Calculated properties

GdV2B6 [P6/mmm] / DFT (r2SCAN) / largest atomic moment 7.00 μB / magnetisation 0.98 T / size of the spin polarisation at Fermi level 1 % / lead of parallel spins over the best other order 0.0 meV per magnetic atom
Hf<sub>3</sub>As<sub>6</sub>O<sub>19</sub>F<sub>4</sub> [P1] / r²SCAN+rVV10 / magnetic moment 0.00 μB/atom
N<sub>2</sub>S<sub>5</sub>O<sub>6</sub> [P1] / hybrid DFT (HSE06) / computed least direct gap 2.99 eV
W<sub>2</sub>GdN<sub>4</sub> [Pmm2] / DFT (r2SCAN) / density 11.08 g/cm³ / energy above competing phases -71 meV/atom / cohesive energy 6.62 eV/atom / states at Fermi level 0.27 per eV per atom
RhSi (rhodium silicide) [P2<sub>1</sub>/c] / DFT (r2SCAN) / volume 13.2 Å³/atom [lab value: volume = 13.04 Å³/atom (diffraction)]
Sb (antimony) [Cmce] / r²SCAN+rVV10 / formation energy 0.04 eV/atom [lab value: Sb (amorphous, IV explosive): formation enthalpy = 2.54 kcal/mol (298 K)]
VHg<sub>3</sub>S<sub>2</sub>F<sub>6</sub> [C2/m] / r²SCAN+rVV10 (remark: the magnetic order is undecided) / largest atomic moment 0.77 μB / magnetisation 0.05 T / lead of parallel spins over the best other order 0.0 meV per magnetic atom
Zn<sub>2</sub>BaP<sub>2</sub> [P6<sub>3</sub>/mmc] / DFT (r2SCAN) / formation energy -0.58 eV/atom
LaH(CN<sub>2</sub>) [P2<sub>1</sub>/m] / DFT (r2SCAN) / density 4.56 g/cm³ / energy above competing phases -9 meV/atom / cohesive energy 5.58 eV/atom
LiTa3OsB5 [P-1] / DFT (PBE) / volume 10.7 Å³/atom
PtFeSr<sub>2</sub>O<sub>6</sub> [R-3] / DFT (r2SCAN) / formation energy -1.96 eV/atom
Gd2PdAu [Fm-3m] / DFT (PBE) / volume 23.4 Å³/atom